{"formula": "rhombohedral Sr3Th2Sn2As6 (strontium thorium tin arsenide)", "sg": "R-3m", "xc": "DFT-HSE06", "computed minimum direct energy gap [eV]": 0.65}
{"formula": "orthorhombic ZnV2O6 (zinc vanadium oxide)", "sg": "Ccce", "observed": "ZnV2O6 (C2/m): smallest direct gap 2.6 eV (powder, diffuse reflectance)", "xc": "DFT-HSE06", "computed minimum direct energy gap [eV]": 2.81}
{"formula": "tetragonal AlSrBO4", "sg": "I-4", "xc": "HSEsol", "computed minimum direct energy gap [eV]": 6.38, "bandgap calculated with spin–orbit coupling (SOC) [eV]": 6.37, "density [g/cm³]": 3.64, "energy above the lowest-energy combination of other phases [meV atom⁻¹]": 42}
{"formula": "triclinic Ta2Te2O11", "sg": "P-1", "xc": "DFT-HSE06", "computed minimum direct energy gap [eV]": 2.28}
{"formula": "YCuMgS3", "sg": "Pnma", "xc": "DFT-HSE06", "computed minimum direct energy gap [eV]": 2.19}
{"formula": "monoclinic AlBO3", "sg": "C2/c", "xc": "DFT-HSE06", "computed minimum direct energy gap [eV]": 8.92}
{"formula": "rhombohedral TlPrS2 (thallium praseodymium sulfide)", "sg": "R-3m", "xc": "DFT-HSE06", "remark": "4f levels left out", "computed minimum direct energy gap [eV]": 2.96, "bandgap calculated with spin–orbit coupling (SOC) [eV]": 2.14}
{"formula": "tetragonal Ba2AsSe", "sg": "I41/amd", "xc": "DFT-HSE06", "computed minimum direct energy gap [eV]": 0.93, "bandgap calculated with spin–orbit coupling (SOC) [eV]": 0.87}
{"formula": "rhombohedral AuCa2O2Cl", "sg": "R-3m", "xc": "DFT-HSE06", "computed minimum direct energy gap [eV]": 4.03, "bandgap calculated with spin–orbit coupling (SOC) [eV]": 3.71}
{"formula": "Na2MnTeO6", "sg": "P-31c", "xc": "DFT-HSE06", "computed minimum direct energy gap [eV]": 4.41, "bandgap calculated with spin–orbit coupling (SOC) [eV]": 4.39}
{"formula": "TlNbO3", "sg": "P21/c", "xc": "DFT-HSE06", "computed minimum direct energy gap [eV]": 3.30, "bandgap calculated with spin–orbit coupling (SOC) [eV]": 3.10}
{"formula": "trigonal TcCs2O3F3", "sg": "P3m1", "xc": "DFT-HSE06", "computed minimum direct energy gap [eV]": 4.73}
{"formula": "Cs2PtTe2", "sg": "C2/m", "xc": "DFT-HSE06", "computed minimum direct energy gap [eV]": 2.35, "bandgap calculated with spin–orbit coupling (SOC) [eV]": 1.74}
{"formula": "monoclinic Mg3SiO", "sg": "C2/c", "xc": "DFT-HSE06", "computed minimum direct energy gap [eV]": 1.11}
{"formula": "MgAl2Se2S2", "sg": "R-3m", "xc": "HSE06+D3", "computed minimum direct energy gap [eV]": 2.02, "bandgap calculated with spin–orbit coupling (SOC) [eV]": 1.84, "density [g/cm³]": 3.38, "energy above the lowest-energy combination of other phases [meV atom⁻¹]": 102}
{"formula": "monoclinic Tc3Mo2WRbCsSb3Se3", "sg": "P21/m", "xc": "DFT-HSE06", "computed minimum direct energy gap [eV]": 0.46}